formula, symmetry, case, method, remark, result, experiment
α-Bi₂Mo₃O₁₂, -, bismuth interstitial, r²SCAN with HSE06 band edges, further charges may be stable, double donor level (2+/+) above E_v 2.90 eV; double donor level (2+/+) below E_c 0.78 eV, -
orthorhombic LaFe₅As₃, Cmcm, -, r²SCAN + SOC, -, La orbital moment for magnetization along the a axis -0.018 μB; orbital moment of La for c-axis magnetisation -0.015 μB, -
YSc2AuO, P4/mmm, -, r2SCAN, -, V_zz at the Au nucleus -1.08 ×10²¹ V/m²; asymmetry parameter of the electric field gradient at Au 0.00; size of the Au NMR quadrupolar coupling C_Q 14.3 MHz; highest nuclear quadrupole resonance frequency of gold 7.13 MHz, -
M-type LuTaO₄, -, "gadolinium substitutional on lutetium, in the growth that favours it most", r²SCAN with HSE06 band edges, -, formation energy E_f of the defect with charge 0 for a Fermi level at the top of the valence band 0.13 eV, -
monoclinic Cd₃O₂S, Cc, "gadolinium substitutional on cadmium, site 4a at 0.06 0.23 0.51, in the growth that favours it most", r²SCAN with HSE06 band edges, further charges may be stable, energy of defect formation with the Fermi level at the gap centre -0.37 eV, -
MgAgAs-type YbPdSb, -, -, r2SCAN, -, magnetic moment 0.2 μ_B/atom, -
monoclinic CaInF₅, C2/c, p-type carriers, HSE06 + SOC, -, Seebeck coefficient at 300 K and a carrier concentration of 1e+21 cm⁻³ 146 uV/K, -
ZnMn3O10, P1, -, HSE06, -, max abs(m) in Mn atomic spheres 2.66 μB; max abs(m) in O atomic spheres 0.62 μB, -
sulvanite Cu₃NbSe₄, P-43m, on the r2SCAN structure, "G0W0@r²SCAN, plus r²SCAN's shift by spin-orbit coupling", -, computed E_gap 2.3 eV, "band gap 2.14 eV (powder, optical absorption)"
triclinic NaCuCoF₅, P-1, -, r²SCAN+U, -, Cu magnetic moment -0.76 μB, -
monoclinic Sr₂InTaO₆, C2/m, tantalum vacancy defect, HSE06, -, triple donor level (3+/2+) above E_v 1.29 eV; triple donor level (3+/2+) below E_c 4.43 eV; double donor level (2+/+) above E_v 1.45 eV; double donor level (2+/+) below E_c 4.28 eV, -
cubic Ba₄CaSn₃O₁₂, Im-3m, -, HSE06, -, max abs(m) in O atomic spheres 0.27 μB, -
2H-MoS2, P63/mmc, "Sr on Mo's site, in the growth that favours it most", r²SCAN+rVV10 with HSE06 band edges, -, formation energy E_f of the defect with charge -2 for a Fermi level at the top of the valence band 7.30 eV, -
tetragonal Pb₂ZrTiO₆(110) [perovskite (100)] on a tetragonal ZnSnAs₂(100) substrate, -, -, r²SCAN+rVV10 with HSE06 band edges, this method missed its lab check, conduction-band edge of the film above that of the substrate 0.57 eV, -
triclinic WO3, P-1, "Ta on W's site, site 2i at 0.25 0.53 0.72, in the growth that favours it most", r²SCAN with HSE06 band edges, -, energy of defect formation with the Fermi level at the gap centre 1.11 eV, -
cubic Pb₃SnTe₄, Pm-3m, conduction electrons, HSE06 + SOC, -, Seebeck coefficient at 600 K and a carrier concentration of 1e+18 cm⁻³ -40 uV/K; Seebeck coefficient at 600 K and a carrier concentration of 1e+19 cm⁻³ -80 uV/K; Seebeck coefficient at 600 K and a carrier concentration of 1e+20 cm⁻³ -89 uV/K, -